- Ba2Zn2SiGe in No. 187, on the lattice of Ba2Zn2SiSn: MACE-MPA-0 (machine-learned potential) (remark: without LO-TO splitting) highest-frequency Γ mode without LO–TO splitting 184 cm^-1
- Sr2Ga2O5 in C2/m: DFT (r2SCAN) (remark: without LO-TO splitting) highest-frequency Γ mode without LO–TO splitting 657 cm^-1
- TaPt6Si4 in P-6m2: PET-OMat-S (machine-learned potential) (remark: without LO-TO splitting) highest-frequency Γ mode without LO–TO splitting 453 cm^-1
- monoclinic zinc tungsten oxide, -1% uniaxial strain along [010]: DFT-PBEsol (remark: without LO-TO splitting) highest-frequency Γ mode without LO–TO splitting 882 cm^-1 [measured: unstrained ZnWO4 (P2/c): highest zone-centre phonon 906.9 cm⁻¹ (Raman scattering)]
- ScNi in Pm-3m: DFT-PBEsol (remark: without LO-TO splitting) highest-frequency Γ mode without LO–TO splitting 199 cm^-1
- Li2B2ZrO6 in R-3m: MACE-MPA-0 (machine-learned potential) (remark: without LO-TO splitting) highest-frequency Γ mode without LO–TO splitting 1179 cm^-1
- barium bismuth tantalum oxide Ba2BiTaO6 in No. 148, at 5 GPa: DFT (r2SCAN) (remark: without LO-TO splitting) highest-frequency Γ mode without LO–TO splitting 805 cm^-1
- MoSi2-type Ti2Pd, -1.5% uniaxial strain along [100]: EAM (force field) (remark: without LO-TO splitting) highest-frequency Γ mode without LO–TO splitting 252 cm^-1
- β-indium(II) selenide in No. 194, +1% uniaxial strain along [1-100]: r2SCAN+D3(BJ) (remark: without LO-TO splitting) highest-frequency Γ mode without LO–TO splitting 227 cm^-1 [measured: unstrained InSe (P63/mmc): highest zone-centre phonon 227 cm⁻¹ (micro-Raman at room temperature)]
- Ag2ZnSiSTe3 in Cm: PET-OMAD-S (machine-learned potential) (remark: without LO-TO splitting) highest-frequency Γ mode without LO–TO splitting 434 cm^-1
- B2 nickel monoaluminide in No. 221, +2% uniaxial strain along [110], other dimensions held: DFT (r2SCAN) (remark: without LO-TO splitting) highest-frequency Γ mode without LO–TO splitting 311 cm^-1
- Ta-Pd-Al compound TaPd2Al in No. 123, +1% biaxial strain in the (001) plane: DFT (r2SCAN) (remark: without LO-TO splitting) highest-frequency Γ mode without LO–TO splitting 294 cm^-1
- GeSi5C2 in Pmm2: hybrid DFT (HSE06) (remark: without LO-TO splitting) highest-frequency Γ mode without LO–TO splitting 697 cm^-1
- magnesium gallium oxide Mg3Ga2O6 in No. 160, -2.4% biaxial strain in the (0001) plane, other dimensions held: DFT-PBEsol (remark: without LO-TO splitting) highest-frequency Γ mode without LO–TO splitting 717 cm^-1
- Ge3Si2 in No. 166, +4.5% biaxial strain in the (0001) plane: GFN1-xTB (tight binding) (remark: without LO-TO splitting) highest-frequency Γ mode without LO–TO splitting 328 cm^-1
- SnGe7Si4 in P3m1: GFN1-xTB (tight binding) (remark: without LO-TO splitting) highest-frequency Γ mode without LO–TO splitting 369 cm^-1
- CuO in P42/mmc: DFT (r2SCAN) (remark: without LO-TO splitting) highest-frequency Γ mode without LO–TO splitting 537 cm^-1 [measured: CuO (monoclinic tenorite, C2/c): highest zone-centre phonon 633.5 cm⁻¹ (powder, in situ Raman)]
- ZrCo2P2 in P-3m1, at 3 GPa: MACE-MPA-0 (machine-learned potential) (remark: without LO-TO splitting) highest-frequency Γ mode without LO–TO splitting 388 cm^-1
- Mn-Fe-Ga compound MnFe2Ga in No. 225: DFT-PBEsol (remark: not the ground state; without LO-TO splitting) highest-frequency Γ mode without LO–TO splitting 288 cm^-1
- calcium gallium oxide Ca3GaO in No. 221, -0.8% biaxial strain in the (001) plane: DFT (r2SCAN) (remark: without LO-TO splitting) highest-frequency Γ mode without LO–TO splitting 324 cm^-1
- MgZn2S2Se in P3m1, +1% biaxial strain in the (0001) plane: DFT-PBEsol (remark: without LO-TO splitting) highest-frequency Γ mode without LO–TO splitting 351 cm^-1
- Sn4TiS4Se6 in No. 156, at 1 GPa: rVV10 (remark: without LO-TO splitting) highest-frequency Γ mode without LO–TO splitting 311 cm^-1
- cesium potassium silver antimonide CsKAgSb in No. 11: DFT-PBEsol (remark: without LO-TO splitting) highest-frequency Γ mode without LO–TO splitting 195 cm^-1
- chalcopyrite copper gallium selenide in No. 122, +1% biaxial strain in the (100) plane: hybrid DFT (HSE06) (remark: without LO-TO splitting) highest-frequency Γ mode without LO–TO splitting 245 cm^-1 [measured: unstrained CuGaSe2 (I-42d): highest zone-centre phonon 257 cm⁻¹ (polarised infrared reflectivity)]
- Mg2AuAlTe4 in I-42m: PET-OMAD-S (machine-learned potential) (remark: without LO-TO splitting) highest-frequency Γ mode without LO–TO splitting 300 cm^-1
- LaSeO3F in No. 11: DFT-PBEsol (remark: without LO-TO splitting) highest-frequency Γ mode without LO–TO splitting 820 cm^-1
- Cd2Hg2SeTe3 in No. 156: DFT-PBEsol (remark: without LO-TO splitting) highest-frequency Γ mode without LO–TO splitting 165 cm^-1
- tungsten nitride W3N in No. 182: hybrid DFT (HSE06) (remark: without LO-TO splitting) highest-frequency Γ mode without LO–TO splitting 648 cm^-1
- In4P2BiSb in No. 115: PBEsol+D3 (remark: without LO-TO splitting) highest-frequency Γ mode without LO–TO splitting 297 cm^-1
- magnesium mercury zinc sulfide MgHg2Zn3S6 in No. 156: hybrid DFT (HSE06) (remark: without LO-TO splitting) highest-frequency Γ mode without LO–TO splitting 386 cm^-1
- Zn3IrAu2 in P4/mmm: DFT (r2SCAN) (remark: without LO-TO splitting) highest-frequency Γ mode without LO–TO splitting 203 cm^-1
- Li-Mg-Zn-Bi compound Li2MgZnBi2 in No. 115, on the lattice of Li2MgZnSb2: PET-OMat-S (machine-learned potential) (remark: without LO-TO splitting) highest-frequency Γ mode without LO–TO splitting 337 cm^-1